Q: What does DFT-HSE06 give for InAlP2 in P3m1 (-2.25% [0001] uniaxial strain, lateral dimensions fixed)?
A: The calculated minimum vertical band gap is 2.415 eV.
In the lab, Al0.5In0.5P (alloy, F-43m) shows a smallest direct gap of 2.69 eV (film, 5 K).

Q: What does TASK give for SrMg2Bi2 in P-3m1?
A: The calculated minimum vertical band gap is 2.240 eV.

Task: estimate the DFT-HSE06 result for PbNb2O6 in C2/m (biaxial ε_∥ = -1.5%, (001) plane).
Answer: calculated minimum vertical band gap 4.248 eV, strain energy 4.230 meV/atom and average in-plane stress (tensile positive) -3.044 GPa

Q: What does r²SCAN+SOC give for Zn3HgW2O8 in P1 (+2.4% [001] uniaxial strain, lateral dimensions fixed)?
A: The calculated minimum vertical band gap is 1.595 eV.

Q: What does DFT-r2SCAN give for RbC2O2 in C2/m (remark: doubtful: it relaxed to a cell whose proportions differ from the given one's by over 8%)?
A: The calculated minimum vertical band gap is 3.140 eV.

Task: estimate the Hartree-Fock result for tetragonal HfO2 (biaxial ε_∥ = -1.2%, (001) plane).
Answer: calculated minimum vertical band gap 15.11 eV
In the lab, unstrained HfO2 (phase not stated) shows a smallest direct gap of 5.9 eV.

Q: What does DFT-HSE06 give for chalcopyrite ZnSnN2 in I-42d (at 2.5 GPa)?
A: The calculated minimum vertical band gap is 1.282 eV.

Q: What does DFT-HSE06 give for Ba2CaSe3 in P-3m1 (on the lattice of Ba2CaTe3)?
A: The calculated minimum vertical band gap is 3.041 eV.

Q: What does r²SCANh give for NaFeO3 in R-3?
A: The calculated minimum vertical band gap is 2.591 eV and the largest local magnetic moment (spin contribution) is 2.598 Bohr magnetons.

Task: estimate the HSE12s result for Cd4ZnSeTe4 in R3m.
Answer: calculated minimum vertical band gap 1.328 eV

Q: What does DFT-HSE06 give for MgZn3S4 in P-4m2?
A: The calculated minimum vertical band gap is 3.588 eV.
Experimentally, Zn0.75Mg0.25S (alloy, P63mc) has a band gap of 3.95 eV (film, 300 K, optical transmission).

Q: What does DFT-HSE06 give for HgZnSeTe in I2_12_12_1 (under an applied pressure of 8 GPa)?
A: The calculated minimum vertical band gap is 1.160 eV.